DFT results

HfZrCN [Pmn21] by MACE-MPA-0 (machine-learned potential) => total-energy difference E − E(ordered Pmm2) -1.329 meV/atom
Pt6GeSi2 [P-6], +2% uniaxial strain along [0001] by r2SCAN => density of states N(E) averaged over approximately E_F ± 0.2 eV 0.203 states/eV per atom, E_strain 1.723 meV/atom, uniaxial stress σ (positive in tension) 1.954 GPa
PtPdGe2 [P21/m], +3% uniaxial strain along [010] by PBEsol => density of states N(E) averaged over approximately E_F ± 0.2 eV 0.261 states/eV per atom, E_strain 4.092 meV/atom, uniaxial stress σ (positive in tension) 2.792 GPa
HInO2 [Pnnm] by SevenNet-l3i5 (machine-learned potential) => E_f -1.38 eV per atom
HgZnSiSe2S2 [P-4] by PBE0 => calculated lowest direct bandgap 3.103 eV
Ca2GdTaO6 [P21/c] by PBE+U => largest atomic spin magnetic moment 6.840 Bohr magnetons
TiTe2, two-dimensional crystal by r2SCAN+SOC => density of states N(E) averaged over approximately E_F ± 0.2 eV 0.386 states/eV per atom
ordered Mg0.25Zn0.75O [Amm2], -2.4% uniaxial deformation along [010], cell otherwise fixed by PET-OMat-S (machine-learned potential) => E_strain 4.492 meV/atom, uniaxial stress σ (positive in tension) -4.893 GPa
ordered MoSe1.75Te0.25 [Cm], uniaxial strain ε = +1% along [001] by PET-OMat-S+D3(BJ) (machine-learned potential) => E_strain 1.001 meV/atom, uniaxial stress σ (positive in tension) 1.508 GPa
Bi2Sc4SeTe8 [Cm] by r2SCAN+rVV10 (remark: doubtful) => conduction-band effective mass 0.59 m_e
Co3PdGeSi3 [R3], -1.2% uniaxial strain along [0001] by MACE-MPA-0 (machine-learned potential) => E_strain 1.352 meV/atom, uniaxial stress σ (positive in tension) -3.039 GPa
rutile TiO2 [P42/mnm] by PBEsol => average volume per atom 10.3 Å³/atom [measured: volume 10.39 Å³/atom (diffraction)]
Hf3Zr3TiN7 [I4mm] by PET-MAD-S 1.6 (machine-learned potential) => elastic stiffness constant C44 95.66 GPa, Poisson's ratio ν_H in the Hill approximation 0.252, polycrystalline P-wave velocity 6.402 km/s, S-wave velocity of the polycrystalline material 3.686 km/s, elastic Debye temperature θ_D 538.0 K
ordered W0.5Mo0.5O3 [P4/mmm], pressure: 5 GPa by PBE (remark: doubtful) => density of states N(E) averaged over approximately E_F ± 0.2 eV 0.061 states/eV per atom
CuO [P4/nmm] by rVV10 => density of states N(E) averaged over approximately E_F ± 0.2 eV 0.507 states/eV per atom, ⟨v_F⟩ 4.720 10⁵ m/s
Te2V2O9 [Fdd2] by r2SCAN (remark: doubtful) => directionally averaged hole effective mass (harmonic mean) 2.712 m_e